DFT results

## monoclinic Hf2TiSe6 (space group C2/m), atomically thin sheet, 2 monolayers
rev-vdW-DF2 results
vacuum work function: 5.51 eV

## L10 NiZn (space group P4/mmm)
LDA results
DOS within ~0.2 eV of EF: 0.312 states/eV per atom
⟨vF⟩: 7.103 10⁵ m/s

## Ti2CN (space group Pmmn), (001) surface, 6.0 Å film
r2SCAN results
DOS within ~0.2 eV of EF: 0.589 states/eV per atom

## cubic YHg (space group Pm-3m), (110) face, 10.4-Å-thick slab
optB88-vdW results
vacuum work function: 3.75 eV

## orthorhombic TiNiGe (space group Pnma), (001) face, 10.6-Å-thick slab
PBE results
remark: doubtful: it includes the strain energy of another functional's geometry
E_surf: 2.29 J/m²

## sphalerite ZnTe, (110) face, 8.7-Å-thick slab
HSE06@PBE results
theoretical bandgap energy: 2.53 eV
observed: bulk ZnTe (zinc blende, F-43m): band gap = 2.25 eV

## Janus SnSSe (space group P3m1), sheet, 3 layers
HSE06@PBE results
remark: doubtful
CBM depth below vacuum: 4.84 eV

## PdNi (space group R-3m), (10-10) surface, 4.6 Å film
PBEsol results
average nearest-neighbour interatomic distance: 2.428 Å
film thickness measured between the outermost atomic centers: 3.476 Å
separation of the closest pair of atoms: 2.362 Å

## TiPtSi (space group Pnma), (010) surface, 7.6 Å film
r2SCAN+SOC results
remark: doubtful: it includes the strain energy of another functional's geometry
E_surf: 2.42 J/m²

## trigonal AlInCO (space group P3m1), (11-20) face, 5.2-Å-thick slab
PBEsol results
remark: doubtful
vacuum work function: 4.88 eV

## rhombohedral ordered CdS0.5Te0.5 (space group R3m), neutral vacancy on the sulfur sublattice (site 1 of 2), supercell size: 32 atoms
PBE+D4 results
theoretical energy gap between occupied and unoccupied states: 0.305 eV

## SnGe4SiN8 (space group Pm), neutral Cu interstitial, 28-atom cell, from the pure elements
LAK results
remark: doubtful: it includes the strain energy of another functional's geometry
energy of formation: 3.04 eV

## ordered PtSe0.25S1.75, atomically thin sheet
HSE06 results
remark: doubtful
E_vac − E_VBM: 6.99 eV

## Co2NiCu2 (space group Immm), (001) surface, 18.6 Å film
PBEsol results
average nearest-neighbour interatomic distance: 2.427 Å
film thickness measured between the outermost atomic centers: 17.21 Å
separation of the closest pair of atoms: 2.389 Å

## η-AuSn4 (space group Ccce), (001) face, 13.3-Å-thick slab
PBEsol results
vacuum work function: 4.30 eV

## monoclinic Pb2Sn2S3Se3 (space group C2/m)
rVV10 results
remark: doubtful: it includes the strain energy of another functional's geometry
ΔEf: -0.37 eV/atom

## trigonal Ta2CuS4 (space group P3m1), selenium-on-sulfur substitution (site 3 of 4), 1 out of 16
PBEsol results
remark: doubtful
DOS within ~0.4 eV of EF: 0.339 states/eV per atom

## Nb (space group Im-3m), (110) surface, 9.2 Å film
PET-OMAD-S (machine-learned potential) results
E_surf: 2.13 J/m²
observed: Nb (Im-3m): mean surface energy = 2.21 J/m² (at melting point, in vacuum, zero creep)

## rhombohedral Fe3C (space group R-3c)
PBE results
remark: doubtful: it includes the strain energy of another functional's geometry
ΔEf: 0.05 eV/atom
observed: Fe3C (Pnma): formation enthalpy = 5 kcal/mol (298 K)

## monoclinic Si2CO6 (space group C2)
PBEsol results
ΔEf: -2.21 eV/atom

## cubic Ag (space group Fm-3m)
PET-MAD-S 1.6 (machine-learned potential) results
bulk elastic modulus: 84 GPa
observed: bulk modulus = 103.8 GPa (300 K, adiabatic)

## orthorhombic VGeSn (space group Fdd2)
r2SCAN results
net magnetic moment μ: 0.31 μB/atom

## rhombohedral Zn3InAlO6 (space group R3m), thallium-on-zinc substitution (site 1 of 3), 1 out of 12
PBE results
remark: doubtful: it includes the strain energy of another functional's geometry
energy of substitution: 2.56 eV

## orthorhombic Re3Al (space group Cmcm), gallium-on-aluminum substitution, 1 out of 6
PBEsol results
DOS within ~0.4 eV of EF: 0.626 states/eV per atom

## cubic Sr4H7F (space group P-43m)
r2SCAN results
mass density: 3.128 g cm⁻³
average nearest-neighbour interatomic distance: 2.527 Å
a-axis length: 5.847 Å
mean interatomic distance between fluorine and its 4 nearest neighbouring atoms: 2.516 Å
mean interatomic distance between hydrogen and its 4 nearest neighbouring atoms: 2.534 Å

## tetragonal CuTi2S4 (space group I41/amd), tin-on-titanium substitution, 1 out of 8
MACE-MPA-0 (machine-learned potential) results
energy of substitution: 2.70 eV

## CaHfO2Te (space group I4mm)
r2SCAN results
remark: doubtful: it includes the strain energy of another functional's geometry
ΔEf: -2.86 eV/atom

## monoclinic Ni2Cu5 (space group C2/m)
PBEsol results
volume per atom: 11.0 Å³/atom

## hexagonal W3AlC2 (space group P63/mmc), indium-on-aluminum substitution, 16.7% In substitution
LDA results
DOS within ~0.4 eV of EF: 0.601 states/eV per atom

## beta-Si3N4, (0001) face, 5.8-Å-thick slab
PET-MAD-S 1.6+D3(BJ) (machine-learned potential) results
E_surf: 3.12 J/m²
observed: Si3N4 (phase not stated): mean surface energy = 1.8 J/m² (clean powder surface)

## Cu (space group Fm-3m), (311) surface, 12.8 Å film
LDA results
vacuum work function: 4.85 eV
observed: work function = 4.42 eV ((311) face)

## LiI, (001) film, about 15 Å thick, with Cu for the outermost Li
PBE results
CBM depth below vacuum: 3.87 eV